First-principles data

SG4 predicts that tetragonal CaOS3Sr3 (P4/mmm, No. 123) (remark: doubtful: the cell and its end members may not have kept one structure) has an enthalpy of mixing ΔH_mix from the Pm-3m end members Sr3CaO4 and Sr3CaS4 of 159.6 meV per atom.

M05-2X gives brookite titania (Pbca, No. 61) (+1.6% strain along the [001] axis, no transverse cell relaxation) a computed band gap of 7.4 eV. When unstrained TiO2 (brookite, Pbca) is measured, the band gap is 3.0 eV.

vdW-DF2 gives trigonal platinum ditelluride (P-3m1, No. 164) a lowest zone-centre optic mode frequency (negative when imaginary) of 92.60 cm-1.

r²SCAN gives rhombohedral AlCo2La (R-3m, No. 166) (in the LaPd2Al lattice) (remark: without LO-TO splitting) a highest phonon wavenumber at q = 0 (without LO–TO splitting) of 316 cm-1.

r2SCAN+D3(BJ) gives tetragonal CuLiNaPS4 (I-4, No. 82) (+1.6% biaxial (001) strain at constant perpendicular cell length) a static εr of 9.

r²SCAN gives rhombohedral Ag3Pt5 (R-3m, No. 166) (in the Pt5Pd3 lattice) an intrinsic resistivity at 300 K of 7 μΩ-cm.

r2SCAN+SOC gives orthorhombic AuV5 (Cmmm, No. 65) a V/N of 14 A^3/atom.

r²SCAN predicts that monoclinic At3Ca2P3Sr4 (C2/m, No. 12) (remark: doubtful) has an electron band mass of 0.47 m_e.

PBEsol gives hexagonal RuSi2W (P-6m2, No. 187) a lowest zone-centre optic mode frequency (negative when imaginary) of 161.8 cm-1, a phonon-limited basal-plane resistivity at room temperature of 19.92 μΩ-cm, a c-axis electron-phonon resistivity at room temperature of 59.09 μΩ-cm, an electron-phonon mass enhancement parameter λ of 0.477 and a 300 K electron mean free path of 5.829 nm.

r2SCAN+rVV10 gives monoclinic ordered HfSe1.75S0.25 (Cm, No. 8) an E_form of -1.6 eV per atom.

r²SCAN gives D019 yttrium trialuminide (P63/mmc, No. 194) an intrinsic resistivity at 300 K of 16 μΩ-cm.

r²SCAN gives tetragonal HLiPt (P4/mmm, No. 123) an E_form of -0.4 eV per atom.

r²SCAN predicts that tetragonal SrSnO3 (I4/mcm) has a highest zone-center phonon frequency of the computed cell of 772.3 cm-1.

r²SCAN gives trigonal CaCsI6La (P312, No. 149) a lowest zone-centre optic mode frequency (negative when imaginary) of 16.06 cm-1, a mean high-frequency relative permittivity of 3.019, a directionally averaged long-wavelength refractive index of 1.738 and a birefringence (ne − no) of -0.089.

optPBE-vdW predicts that monoclinic AsPS4Y6 (C2/m, No. 12) has an E_form of -2.0 eV per atom.

PBEsol predicts that rhombohedral Mo3W4 (R3m, No. 160) has a density of states N(E) averaged over approximately EF ± 0.2 eV of 0.511 states/eV per atom, a Hill-averaged shear modulus GH of 146.3 GPa, a VRH-averaged elastic modulus E of 378.6 GPa, a single-crystal elastic constant C11 of 493.4 GPa, a single-crystal elastic constant C12 of 202.9 GPa and a single-crystal elastic constant C13 of 218.2 GPa.

r²SCAN predicts that triclinic AlCu2GaS3Se (P1, No. 1) (in the Cu2InAlS3Se lattice) (remark: without LO-TO splitting) has a highest phonon wavenumber at q = 0 (without LO–TO splitting) of 394 cm-1.

HSE06 gives trigonal ordered GeS1.25Te0.75 (P3m1, No. 156) a density of states N(E) averaged over approximately EF ± 0.4 eV of 0.330 states/eV per atom.

r²SCAN predicts that V2CuC (R-3m) (on the lattice of V2RhC) has a mean nearest-neighbour distance of 2.164 Å and an average distance from the Cu site to its 12 nearest neighbors of 2.765 Å.

r2SCAN+rVV10 predicts that hexagonal AlCdNiZr (P-6m2, No. 187) has a density of states N(E) averaged over approximately EF ± 0.2 eV of 0.393 states/eV per atom.

r2SCAN-L gives cubic Al4LaNb (F-43m, No. 216) a V/N of 19 A^3/atom.

PBEsol predicts that Mg6InAl (Amm2) has a bulk modulus of 43 GPa.

r²SCAN predicts that Rh2CuNi3 (Cmmm) has a V/N of 12 A^3/atom.

LDA predicts that Ti5In (P-62m) has a computed band gap of 0.0 eV.

MACE-MPA-0 (machine-learned potential) gives Ca6HfS8 (Fm-3m) an E_form of -2.1 eV per atom.

PBEsol predicts that orthorhombic Al6As3P2Sb (Pmm2, No. 25) (remark: doubtful) has a static εr of 12.

HSE06 predicts that CuCd2InSe4 (Cm) (+1% biaxial strain in the (010) plane) has a computed min. direct gap of 0.640 eV. Experimentally, unstrained CuCd2InSe4 (alloy, F-43m) has a band gap of 1.05 eV.

LDA predicts that tetragonal GeHf2 (I4/mcm, No. 140) has an E_form of -0.7 eV per atom.

r²SCAN gives tetragonal KORb (P42/mmc, No. 131) a lowest zone-centre optic mode frequency (negative when imaginary) of 48.75 cm-1.

r²SCAN gives tetragonal Ag2BeSe4Ti (I-4, No. 82) a static εr of 12.

HSE06 predicts that tetragonal MnTe4Zn3 (P-42m, No. 111) (+1.6% biaxial (110) strain at constant perpendicular cell length) has a computed band gap of 2.1 eV.

r²SCAN gives tetragonal ordered Sn0.75Ge0.25O2 (P-4m2, No. 115) (at a pressure of 5 GPa) a dilatation ΔV/V of -2.732 %.